First-principles data

Cr$_{3}$SiO$_{8}$ (Pmmm) (ε_[001] = +0.8%, uniaxial) was studied in GGA-PBEsol, where its magnetic moment equals 0.50 μB/atom.
TiWNi4 (F-43m) was studied in SCAN, where its magnetic moment equals 0.40 μB/atom.
Within GGA-PBE, MnCo3PbGa3 (R3) is found to have a magnetic moment of 0.65 μB/atom.
Within r²SCAN, Na$_{2}$MnCl$_{4}$ (Pbam) (spins antiparallel between neighbouring (010) planes) is found to have a magnetic moment of 0.00 μB/atom.
Fe$_{3}$PtNi$_{2}$ (P4/mmm) (keeping the Fe$_{3}$PtPd$_{2}$ lattice) was studied in GGA-PBEsol, where its magnetic moment equals 1.73 μB/atom.
Ni3Au (R-3m) (+2.25% shear strain between [1-100] and [11-20]) was studied in r²SCAN, where its magnetic moment equals 0.53 μB/atom. As measured, unstrained Ni0.75Au0.25 (alloy, Fm-3m) has a saturation moment per atom of 0.32 μB (quenched solid solution, from saturation magnetisation extrapolated to 0 K).
WHf$_{2}$VO$_{8}$ (Pm) (keeping the WTi$_{2}$VO$_{8}$ lattice) was studied in r²SCAN, where its magnetic moment equals 0.17 μB/atom.
EuFe$_{3}$Al$_{2}$ (P6/mmm) was studied in PBE+U, where its magnetic moment equals 0.18 μB/atom.
MnGa$_{2}$O$_{4}$ (Fd-3m) was studied in PBEsol+U, where its magnetic moment equals 0.00 μB/atom.
MnCuCd$_{2}$ (P4/mmm) (keeping the MnCuZn$_{2}$ lattice) was studied in GGA-PBE, where its magnetic moment equals 0.65 μB/atom.
Within BLYP, CaY2CrO6 (R-3) (-2% biaxial strain in the (0001) plane) is found to have a magnetic moment of 0.20 μB/atom.
RuFe (Pm-3m) was studied in GGA-PBEsol, where its magnetic moment equals 1.40 μB/atom.
Mn2Fe2PbO8 (P21/c) was studied in PBE+U, where its magnetic moment equals 0.15 μB/atom.
Within GGA-PBE, ZrCrN$_{2}$ (P-3m1) (remark: not the ground state) is found to have a magnetic moment of 0.59 μB/atom.
Within GGA-PBEsol, TaVS8 (P422) (on the lattice of TaNbS8) (remark: doubtful) is found to have a magnetic moment of 0.02 μB/atom.
Within WC, Ni$_{3}$Fe (R-3m) (at 3 gigapascals) is found to have a magnetic moment of 1.09 μB/atom. In the lab, Ni3Fe (Pm-3m) at ambient pressure shows a saturation moment per atom of 1.183 μB (magnetic induction).